SnSiO4 (I-4), (100) surface, 7.9 Å film; DFT-LDA; surface energy 0.56 J/m2
monoclinic Sn2ZnO3 (No. 11), nanosheet, 2-layer stack; PBE+D3(BJ); ionization potential 4.34 eV
AgSn2 (Fm-3m); PBE+rVV10L; density of states within about 0.4 eV of the Fermi level 0.489 states/eV per atom
BaS3 (P-421m); GGA-PBEsol; highest zone-centre vibration of the computed cell 456.2 cm⁻¹
orthorhombic SrCaSn (010) surface (No. 62), film thickness 7.7 Å; GGA-PBEsol; mean distance to the nearest neighbour 3.159 Å; distance between the film's outermost nuclei 5.786 Å; shortest distance between two atoms 3.042 Å
tetragonal Mg2SnSiN4 (No. 82); DFT-LDA; calculated smallest direct gap 2.609 eV
monoclinic Ti2C (dititanium carbide) (No. 12), O_C, 1 in every 12 substituted; MACE-MPA-0 (machine-learned potential); substitution energy -3.07 eV
trigonal BaHfS3 (barium hafnium sulfide) (No. 156), (11-20) surface plane, film thickness 6.7 Å; PBE0@PBE; ionization potential 6.41 eV
β-tungsten disilicide (0001) surface, film thickness 6.6 Å; PET-OMat-S (machine-learned potential); surface energy 1.75 J/m2
monoclinic sodium hydroxide; AM05 (remark: doubtful); volume 10.8 Å³/atom [lab value: volume 10.98 Å³/atom (diffraction)]
tetragonal MgTaNbO6 (No. 113), Mg_Ta^0, 36-atom supercell, elemental reference states; GGA-PBE (remark: doubtful: it includes the strain energy of another functional's geometry); formation energy 8.13 eV
orthorhombic MgTiN2 (No. 62), vanadium on the Ti site, 25% V substitution; GGA-PBEsol (remark: doubtful: the moment doesn't fit the electron count, so bands are partly filled on this k-mesh); net spin moment of the cell 0.754 μB; largest spin moment on one atom 0.492 μB
orthorhombic Ga5As2Sb3 (100) surface (No. 44), film thickness 6.3 Å; HSEsol; electron affinity 4.56 eV
monoclinic RbLiF2 (001) surface (No. 15), film thickness 3.9 Å; GGA-PBEsol; electron affinity 0.96 eV
NaCl-type yttrium arsenide (001) surface, film thickness 5.8 Å; GGA-PBEsol; surface energy 0.77 J/m2
Nb2CN (P-3m1), (10-10) surface, 10.4 Å film; DFT-LDA; work function 3.82 eV